Simulation summary

Calculations on InGaAlAs3 [#156] with DFT (PBE) (remark: doubtful) yield a Hill shear modulus of 31.28 GPa, an E_VRH of 78.97 GPa, an elastic constant C11 of 100.1 GPa, an elastic constant C12 of 39.26 GPa, an elastic constant C13 of 26.33 GPa and an elastic constant C33 of 114.3 GPa.
With PW91, we obtain for PtCoSi4 [#166] (under an applied pressure of 16 GPa) a DOS near E_F (about ±0.4 eV) of 0.196 states/eV per atom.
Calculations on SnGe2S3 [#156] with DFT (PBEsol) yield a Hill shear modulus of 31.38 GPa, an E_VRH of 78.32 GPa, an elastic constant C11 of 115.5 GPa, an elastic constant C12 of 25.47 GPa, an elastic constant C13 of 36.10 GPa and an elastic constant C33 of 58.78 GPa.
Calculations on SrPbO2 [Pma2] with DFT (PBEsol) yield a softest optical mode frequency at q = 0 (negative if unstable) of -115.6 cm-1.
Calculations on ordered PbZr0.5Ti0.5O3 [#25] (Pm before optimization) with DFT (PBE) yield a theoretical E_g (direct) of 2.382 eV.
Calculations on ZrTaCN [P4/mmm] with optB88-vdW yield a volume of 12 A^3/atom.
Calculations on InBN2 [#160] with PET-MAD-S 1.6 (machine-learned potential) yield a volume of 11 A^3/atom.
With PET-OMAD-S (machine-learned potential), we obtain for HgSnS2 [#187] (remark: doubtful: it includes the strain energy of another functional's geometry) an E_f of -0.1 eV atom⁻¹.
Calculations on hcp Li [#194] (under biaxial strain of +3.6% in the (11-20) plane) with PBE+D3 yield a DOS near E_F (about ±0.2 eV) of 0.482 states/eV per atom, a mean Fermi velocity ⟨v_F⟩ of 7.950 10⁵ m/s, a strain energy per atom of 3.868 meV/atom and an average in-plane stress (σ_xx + σ_yy)/2 (tensile > 0) of 0.885 GPa.
With SevenNet-l3i5 (machine-learned potential), we obtain for ordered BaZr0.5Hf0.5O3 [#123] an E_f of -3.3 eV atom⁻¹.
Calculations on ZnSnSi2O7 [C2] with hybrid DFT (HSE06) yield a theoretical E_g (direct) of 5.200 eV.
Calculations on GaAl5Sb6 [#156] with DFT (PBEsol) yield an E_f of -0.1 eV atom⁻¹.
Calculations on TiSi3O8 [#12] (fixed GeSi3O8 cell) with DFT (PBEsol) yield a static dielectric constant κ of 23.
With DFT (PBEsol), we obtain for ordered Hf0.5Zr0.25Ti0.25O2 [#65] (under biaxial strain of -1.2% in the (010) plane) a longest Zr–X distance (X = first-shell neighbor) of 2.081 Å and a (010) out-of-plane strain of 0.520 %.
With revTPSS, we obtain for Ti2Fe4SnC [#123] (under an applied pressure of 12 GPa) a volume of 11 A^3/atom.
With DFT (PBEsol), we obtain for Zr2N2S [P-3m1] (+2.4% biaxial strain in the (11-20) plane, other dimensions held) an electron effective mass of 0.42 m0.
Calculations on Mn3NiN [#221] with DFT (r2SCAN) yield a DOS near E_F (about ±0.2 eV) of 0.607 states/eV per atom, an electron spin polarization in an energy window around E_F of 22.87 % and a maximum local spin moment of 3.112 Bohr magnetons.
Calculations on LiSi2 [#164] with WC yield a DOS near E_F (about ±0.2 eV) of 0.391 states/eV per atom and a mean Fermi velocity ⟨v_F⟩ of 5.593 10⁵ m/s.
With optB88-vdW, we obtain for Y3Sc4N7 [#166] (R-3m-type order, 14% pairs of dissimilar atoms) (remark: doubtful: it includes the strain energy of another functional's geometry) an E_f of -2.1 eV atom⁻¹.
Calculations on PbZrO3 [#99] (under biaxial strain of -1% in the (001) plane) with DFT (PBEsol) yield an electron effective mass of 0.33 m0.
Calculations on IrPtGe2 [#26] with DFT (PBE) yield a longest Ge–X distance (X = first-shell neighbor) of 3.021 Å.
Calculations on Co3Ni2Si10 [#71] with GFN1-xTB (tight binding) yield a volume of 14 A^3/atom.
Calculations on NbSe2 [#194] (under an applied pressure of 2 GPa) with r2SCAN+rVV10 yield a DOS near E_F (about ±0.2 eV) of 0.861 states/eV per atom.
Calculations on ZrOHCl [#25] (under biaxial strain of -0.8% in the (001) plane) with PW91 yield a theoretical band-gap energy of 0.0 eV.
Calculations on ZrTiCo2P2 [P-4m2] with DFT (LDA) yield a m_h* (harmonic average over directions) of 1.091 m0, a Hill shear modulus of 104.4 GPa, an E_VRH of 267.3 GPa, an elastic constant C11 of 345.1 GPa and an elastic constant C12 of 132.9 GPa.
Experimentally, MoSe1.5Te0.5 (alloy, P63/mmc) has an optical gap of 1.42 eV (1 layer, photoluminescence peak). With HSE06@PBE, we obtain for ordered MoSe1.5Te0.5 [#156] (-1% uniaxial strain parallel to [11-20]) a theoretical E_g (direct) of 1.741 eV.
With GFN1-xTB (tight binding), we obtain for Ti3NbN4 [I4/mmm] (+0.5% biaxial strain in the (110) plane) a strain energy per atom of 0.603 meV/atom and an average in-plane stress (σ_xx + σ_yy)/2 (tensile > 0) of 1.984 GPa.
Calculations on Hf5VC4 [#164] with DFT (PBEsol) yield a crystallographic density D_x of 11.69 g/cm3, a nearest-neighbor distance averaged over all atoms of 2.193 Å, an a-axis lattice constant of 3.208 Å, a length of lattice vector c of 15.80 Å and an average Hf-site bond length (first coordination sphere) of 2.224 Å.
Calculations on a 2D form of MoSSe with DFT (PBEsol) (remark: doubtful) yield an electron affinity χ of 4.3 eV.
Calculations on ScHfFe4 [#216] with DFT (PBE) yield a net magnetization of 1.0 μB per atom.
Calculations on VP2 [P6/mmm] with DFT (PBE) (remark: doubtful) yield a mean Fermi velocity ⟨v_F⟩ of 4.472 10⁵ m/s.
Calculations on Cu6AlBi [#25] with DFT (PBE) yield a volume of 15 A^3/atom.